DFT results

TlHoTe2 (R-3m) by r2SCAN+rVV10 -> ρ 7.66 g cm⁻³, energy above the convex hull of competing phases -53 meV per atom; vs experiment: density 7.48 g/cm³ (α-NaFeO2 type, X-ray density)
Sn4PS2Cl (C2), (110) slab by r2SCAN+rVV10 -> E_surf 0.38 J/m^2
YNiBi (P6_3mc) by r2SCAN -> ρ 8.88 g cm⁻³, energy above the convex hull of competing phases 38 meV per atom, E_coh 4.40 eV per atom
FeV3O8 (Amm2) by r2SCAN+U, with HSE06's ε∞ -> ε_s 26.4
InPSe2S2 (C2) by r2SCAN+rVV10 -> net magnetic moment μ 0.00 μB/atom
Ba2ZrTe2Se2 (Pbam) by r2SCAN+rVV10 -> ΔE_f -1.85 eV per atom
GeSiS4 (I-4) by r2SCAN+rVV10 -> compression modulus 30 GPa
KCuO2 (Cmcm), temperature: 300, mass of: K, mass: 12.5 by Boltzmann equation in the hybrid HSE06, with K's mass set to 12.5 -> average κ_L at 300 K (HSE06 BTE, one element's mass modified) 8.14 W m⁻¹ K⁻¹, largest principal value of the HSE06 BTE lattice thermal conductivity tensor at 300 K after mass substitution on one element 18.82 W m⁻¹ K⁻¹, smallest eigenvalue of κ_lat (HSE06, phonon BTE, T = 300 K, one element's mass altered) 2.20 W m⁻¹ K⁻¹, ratio of maximum to minimum directional lattice thermal conductivity at 300 K from the Boltzmann transport equation with HSE06 and a modified atomic mass for one element 8.55, average isotopically pure lattice thermal conductivity at 300 K (BTE, HSE06, atomic mass of one element changed) 8.20 W m⁻¹ K⁻¹, average phonon linewidth-to-frequency ratio at 300 K from the HSE06 Boltzmann transport equation with the mass of one element altered 2.88 %
CdSiAs2 (cadmium silicon arsenide) (P-42c) by r2SCAN+rVV10 -> compression modulus 70 GPa
NaPb2LaSe4 (Imma) by r2SCAN -> net magnetic moment μ 0.00 μB/atom
BeV2O4 (I4_1/a) by r2SCAN+U -> ΔE_f -2.60 eV per atom
AlTiB2O6 (C2/c) by r2SCAN+U -> modulus of rigidity 164 GPa, elastic modulus (E) 397 GPa
Sc3Au3Sb4 (I-43d) by r2SCAN, quasi-harmonic to first order -> direction-averaged linear expansion coefficient α_L(300 K) computed with the r2SCAN functional 14.9 ×10⁻⁶ K⁻¹, mean α_L (r²SCAN, 300–1000 K) 15.2 ×10⁻⁶ K⁻¹, mode-averaged Grüneisen parameter at 300 K calculated with the r²SCAN functional 2.23, isochoric temperature derivative of pressure at 300 K from r2SCAN 3.98 MPa/K
TeO3 (tellurium trioxide) (R-3c) by HSE06 -> computed direct gap E_g^dir 3.01 eV, ρ 6.32 g cm⁻³, energy above the convex hull of competing phases -15 meV per atom; vs experiment: density 5.08 g/cm³ (288 to 298 K)
ScMo2C3 (P63/mmc) by r2SCAN -> compression modulus 286 GPa
FeGa2Al (P-42_1m), temperature: 300 by r2SCAN -> c-axis phonon thermal conductivity κ_ph at T = 300 K (Boltzmann transport equation, r²SCAN meta-GGA) 5.27 W m⁻¹ K⁻¹
Y2Pt3Al5 (Cmc21) by r2SCAN -> energy width of the hyperbolic regime 0.00 eV, chroma 4, lightness in CIE L*a*b* colour space 74, CIELAB a* 2, yellowness (b*) 4, lowest plasma energy E_p over electric-field directions 1.76 eV
TaNb (Pm-3m) by r2SCAN -> energy width of the hyperbolic regime 0.00 eV, chroma 6, lightness in CIE L*a*b* colour space 72, CIELAB a* 5, yellowness (b*) -4, lowest plasma energy E_p over electric-field directions 8.99 eV
TaC (tantalum carbide) (P6_3/mmc) by r2SCAN+rVV10 -> energy width of the hyperbolic regime 0.00 eV, chroma 15, lightness in CIE L*a*b* colour space 80, CIELAB a* 3, yellowness (b*) 14, lowest plasma energy E_p over electric-field directions 3.24 eV
Ga2As2HBr (R3m) by HSE06+D3 -> computed E_gap 1.95 eV
U2Mo (P6/mmm), (0001) slab by LDA -> work function φ 4.22 eV
RhIr2 (Pnma) by HSE06 -> ρ 19.54 g cm⁻³, energy above the convex hull of competing phases 8 meV per atom
CsCl-type TiRu by r2SCAN -> ΔE_f -0.84 eV per atom; vs experiment: formation enthalpy -154 kJ/mol (calorimetry)
CuMg5O6 (C2/m) by r2SCAN+U -> ΔE_f -2.65 eV per atom
CuAu2TaTe4 (P-42m) by r2SCAN+rVV10 -> ρ 8.40 g cm⁻³, energy above the convex hull of competing phases 0 meV per atom, E_coh 4.00 eV per atom
garnet Li3Lu3Te2O12 by HSE06 -> computed direct gap E_g^dir 5.24 eV
Li2LuYFe2H12 (I-42d) by r2SCAN -> ΔE_f -0.54 eV per atom
La3Lu5Pd4 (P4/mmm), (001) slab by r2SCAN -> E_surf 0.81 J/m^2
SrCuO2 (Cmcm) by r2SCAN+U -> mean free path at which the normalized cumulative κ_ph reaches 0.5 at 300 K in r²SCAN+U BTE calculations 30.9 nm, four-phonon contribution to the total scattering rate of heat-carrying phonons at 300 K (BTE, r2SCAN+U) 5.2 %
LiBiS2 (I41/amd) by r2SCAN -> ε_∞ 15.30, lowest zone-centre optical mode frequency -22 cm⁻¹, maximum zone-center phonon frequency with LO-TO splitting 299 cm⁻¹
MgZnF4 (I-4m2) by DD-r2SCANH with spin-orbit coupling -> offset of the lowest direct gap above the band gap computed with DD-r²SCANH 1.13 eV
TiTaVO6 (Pc) by r2SCAN+U (remark: the magnetic order is undecided) -> largest atom-resolved magnetic moment 1.51 μB, saturation magnetic polarisation J_s 0.24 T, energy gain of the FM state over the most stable alternative spin configuration 0.0 meV per magnetic atom